When a (110)-oriented slab of MnFePdSi (manganese iron palladium silicide) (thickness ~8 Å, Co replacing the outermost Fe atoms) is calculated with PBEsol, the work function φ is 4.8 eV.
When HfZrCN [P3m1, No. 156] is calculated with RPBE, the density of electronic states g(E) within roughly 0.4 eV on either side of the Fermi level is 0.314 states/eV per atom.
When a (101) film of RbInTe2 (about 8 Å thick, with Au for the outermost Rb) is calculated with HSEsol, the IP is 5.8 eV.
We ran PBE on a (001) film of In (about 7 Å thick) and found that its work function φ is 4.1 eV.
When In4GaAs5 (indium gallium arsenide) [Imm2, No. 44] is calculated with PET-OMat-S (machine-learned potential), the heat of formation is -0.2 eV/atom.
When CdZn2S3 (cadmium zinc sulfide) [I-4m2, No. 119] is calculated with PBE, the volume is 22 Å³ per atom.
We ran WC on cubic aluminum nitride [F-43m, No. 216] and found that its calculated Eg^dir is 3.903 eV. Experimentally, AlN (F-43m) has a smallest direct gap of 5.93 eV (film, spectroscopic ellipsometry).
We ran PBE on Si substituting for Ga (site 1 of 5) in InGa5N6 [P3m1] (6.67% Si) and found that its calculated largest energy gap near the Fermi level is 0.269 eV and its calculated energy of the lowest unoccupied state relative to the highest occupied state is 0.000 eV.
We ran PBE on HfZrCu2Si4 [P4mm] and found that its lattice parameter a is 3.699 Å and its lattice parameter c is 9.036 Å.
We ran LDA on the Pb2SSe(110) surface [P4/mmm, No. 123] (6.0 Å thick film) and found that its average nearest-neighbour interatomic distance is 2.691 Å, its film thickness t from the outermost nuclear positions is 2.919 Å and its smallest interatomic separation is 2.632 Å.
When CoNiSi4 (cobalt nickel silicide) [R-3m, No. 166] is calculated with LDA (remark: doubtful: it includes the strain energy of another functional's geometry), the heat of formation is -0.6 eV/atom.
When hcp Cd [P63/mmc] is calculated with PBE, the density of electronic states g(E) within roughly 0.2 eV on either side of the Fermi level is 0.286 states/eV per atom.
We ran HSE06 on a (11-20) slab of InGaAl3As5 (indium gallium aluminum arsenide) [R3m, No. 160] (6.2 Å thick film) and found that its calculated Eg is 0.9 eV.
When 1T-SnSSe is calculated with LDA, the heat of formation is -0.4 eV/atom.
When the rutile-type manganese(II) fluoride(001) surface (6.6 Å thick film) is calculated with WC (remark: not the ground state), the IP is 4.5 eV.
When the (001) surface of orthorhombic NiGe [Pnma] (11.5 Å film) is calculated with PBE, the density of electronic states g(E) within roughly 0.2 eV on either side of the Fermi level is 0.460 states/eV per atom.